DFT results

| formula | symmetry | case | method | remark | volume per atom [Å^3/atom] | lab value |
|---|---|---|---|---|---|---|
| Ga₂TeSe | R3m, no. 160 | ε_biax = -1% in the (0001) plane | SevenNet-0+D3(BJ) (machine-learned potential) | - | 27 | - |
| Nb₂Cd₃Sb₄ | P-43m, no. 215 | - | MACE-MPA-0 (machine-learned potential) | - | 30 | - |
| MnCoTe₂S₂ | Pm, no. 6 | - | PBE | - | 19 | - |
| PbSi₄C₅ | P3m1, no. 156 | - | PBE | - | 12 | - |
| WMoN₂ | Imm2, no. 44 | - | PET-OMAD-S (machine-learned potential) | - | 10 | - |
| BaSrZr₂O₆ | Cmmm, no. 65 | - | PBE | - | 15 | - |
| Li₅HfNAs₂ | P4/mmm, no. 123 | - | TPSS | - | 15 | - |
| Sn₂Ge₅Si | R3m, no. 160 | - | PW91 | - | 27 | - |
| Al₂SiO₅ | C2/c, no. 15 | - | PBE | - | 9 | Al2SiO5 (P-1): volume = 9.14 Å³/atom (diffraction) |
| body-centered cubic tantalum | - | - | SCAN | - | 18 | volume = 18.06 Å³/atom (diffraction) |
| TaW₃GeSi₇ | Cm, no. 8 | +1.5% [010] uniaxial strain | r2SCAN | - | 14 | - |
| W₂VN₃ | Immm, no. 71 | - | PBEsol | not the ground state | 10 | - |
| Hf3GeO8 | Pmm2 | at 12 GPa | PBEsol | - | 10 | - |
| In₃Al₂AsSb₄ | R3m, no. 160 | - | PBEsol | - | 31 | - |
| NaLiO₈Cl₂ | Amm2, no. 38 | ε_biax = +1.2% in the (100) plane | PET-OMat-S (machine-learned potential) | - | 14 | - |
| TaPtS4 | P2/m | at 1 GPa | LDA | - | 18 | - |
| gallium selenide | P6₃/mmc, no. 194 | ε_biax = +1% in the (11-20) plane | rev-vdW-DF2 | - | 22 | unstrained GaSe (P-6m2): volume = 24.14 Å³/atom (diffraction) |
| zinc-blende indium phosphide | - | ε_biax = +0.5% in the (001) plane | Vashishta (force field) | - | 25 | unstrained InP (F-43m): volume = 25.03 Å³/atom (diffraction) |
| barium manganate(V) | R-3m, no. 166 | +1.5% [0001] uniaxial strain | SevenNet-l3i5 (machine-learned potential) | - | 16 | unstrained Ba3Mn2O8 (R-3m): volume = 15.53 Å³/atom (295 K, diffraction) |
| 1T-PtSe2 | P-3m1 | - | optB88-vdW | - | 22 | volume = 20.18 Å³/atom (diffraction) |
| chalcopyrite AgGaS2 | I-42d | - | PBE | - | 22 | volume = 21.30 Å³/atom (diffraction) |
| Ti₃V₂CN₄ | R-3m, no. 166 | +1.2% [11-20] uniaxial strain | GFN1-xTB (tight binding) | - | 9 | - |
| TeSe | Cmcm | - | PBEsol | - | 26 | - |
| Lu₃Fe₁₁C₄ | P6/mmm, no. 191 | - | PBE | - | 12 | - |